Computed values

According to HSE06, K2YScO4 [C2/m] has a computed bandgap of 5.4 eV.

At the r²SCAN level, AgPbMgF₇ [Pnma] shows a computed bandgap of 1.1 eV.

According to HSE06, RuAsP [Pmn2₁] has a computed bandgap of 1.0 eV. In experiments on RuAsP (phase not stated), the optical gap is 0.8 eV (298 K, approximate, sintered powder, diffuse reflectance).

According to DD-r2SCANH, LiC₂O₂ [I4/m] has a computed bandgap of 6.9 eV.

At the HSE06 level, NaAlSiO4 [I-4] shows a computed bandgap of 6.8 eV.

At the G0W0 with spin-orbit coupling level, Lu₄Nb₃O₁₂(AsO₄) [P-4] shows a computed bandgap of 5.9 eV.

At the r2SCAN+rVV10 level, InAlS₂ [I4/mcm] shows a computed bandgap of 0.1 eV.

At the HSE06 level, YPO₄ [I-42m] shows a computed bandgap of 6.8 eV. Experimentally, YPO4 (I41/amd) has an optical gap of 8.55 eV (powder, 7 K, exciton peak in VUV luminescence excitation spectrum).

At the HSE06 level, Ba₂TiPoO₆ [R-3] shows a computed bandgap of 3.4 eV.

According to HSE06, Sc(CN2)F [Pmmm] has a computed bandgap of 4.1 eV.

According to HSE06, GaAlO₃ [R3c] has a computed bandgap of 5.9 eV. Measurements on GaAlO3 (alloy, R-3c) find a band gap of 6.45 eV (film, XPS energy-loss onset).

At the r2SCAN+rVV10 level, Rb2TiBr6 [Fm-3m] shows a computed bandgap of 1.7 eV.

At the HSE06 level, La₂CrO₆ [C2/c] shows a computed bandgap of 3.3 eV. When La2CrO6 (C2/c) is measured, the band gap is 2.39 eV (powder, diffuse reflectance absorption edge).

According to HSE06, Y₂Br₃ [C2/m] has a computed bandgap of 1.2 eV.

At the HSE06 level, Cs₃InGa₂S₆ [C2/c] shows a computed bandgap of 4.0 eV.

According to HSE06, SiAsCl [Pnnm] has a computed bandgap of 3.0 eV.